## Cu2AlBiO6 in R3
MACE-MPA-0 (machine-learned potential) results
volume: 11 Å³/atom

## Li2GaBS4 in I-4
DFT-PBEsol results
volume: 17 Å³/atom

## cesium mercury antimonide CsHgSb in R3m
DFT-PBEsol results
volume: 42 Å³/atom

## ScAsO4 in Pbcn
SevenNet-0 (machine-learned potential) results
volume: 11 Å³/atom

## rubidium lithium oxide Rb₅Li₃O₄ in P4̄3m
r²SCAN+rVV10 results
calculated band gap: 1.9 eV

## hafnium gallium oxide Hf₂GaO in R3m
r²SCAN+D3(BJ)-ATM results
density of states within about 0.2 eV of the Fermi level: 0.682 states/eV per atom
mean Fermi velocity: 2.793 10⁵ m/s

## Ga₂PAs in P3m1
hybrid DFT (HSE06) results
volume: 22 Å³/atom

## KMg4Sb3 in R-3m, +3% biaxial strain in the (0001) plane
hybrid DFT (HSE06) results
calculated band gap: 1.1 eV

## stannite Cu2HgSnSe4 in I-42m, +1% uniaxial strain along [110]
DFT (r2SCAN) results
volume: 25 Å³/atom
expt.: unstrained Cu2HgSnSe4 (I-42m): volume 24.25 Å³/atom (diffraction)

## ScRh2Si2 in I4/mmm
DFT (r2SCAN) results
resistivity times mean free path, ρλ (along c): 10.60 10⁻¹⁶ Ω m²

## barium aluminum gallium selenide BaAlGaSe₄ in Ama2, -3% uniaxial strain along [001]
hybrid DFT (HSE06) results
calculated band gap: 3.3 eV

## SbTe₅ in P2/m, +3% biaxial strain in the (001) plane
hybrid DFT (HSE06) results
remark: doubtful: the k-mesh, or the interpolation on it, may be too coarse
density of states within about 0.2 eV of the Fermi level: 0.347 states/eV per atom

## Ge₃C in R3̄m
hybrid DFT (HSE06) results
volume: 17 Å³/atom

## rubidium platinum selenide Rb₂PtSe₂ in Immm, +1.2% biaxial strain in the (100) plane
DFT-PBEsol results
energy relative to the unstrained cell: 1.388 meV/atom
mean in-plane stress, positive in tension: 0.635 GPa

## In₂Ga₂S₅Se in C2
DFT (r2SCAN) results
mean electron mass: 0.08 m_e

## tantalum ruthenium carbide TaRuC in P6̄2m
DFT-PBEsol results
calculated band gap: 0.0 eV

## ZrMnAu4 in C2/m
DFT-PBEsol results
bulk modulus: 154 GPa

## BaNiZn intermetallic in P6̄m2
PET-OMat-S (machine-learned potential) results
remark: without LO-TO splitting
top optical phonon: 172 cm-1

## TiCu₂Ni₂ intermetallic in I4/mmm
MACE-MPA-0 (machine-learned potential) results
volume: 13 Å³/atom

## AlInSi2O7 in C2
hybrid DFT (HSE06) results
calculated band gap: 5.4 eV

## cesium strontium magnesium sulfide Cs₂SrMg₂S₄ in C2/m, +1.6% biaxial strain in the (001) plane, other dimensions held
DFT (r2SCAN) results
energy relative to the unstrained cell: 3.290 meV/atom
mean in-plane stress, positive in tension: 1.065 GPa

## Ti₂TaNb₃ intermetallic in Cmmm
PET-OMAD-S (machine-learned potential) results
bulk modulus: 129 GPa

## Zr₃Ti₃Ge₂P in P6̄2m
hybrid DFT (HSE06) results
energy of formation: -1.1 eV/atom

## Sn₄SiGe₃ in R3m
DFT-PBEsol results
density of states within about 0.2 eV of the Fermi level: 0.128 states/eV per atom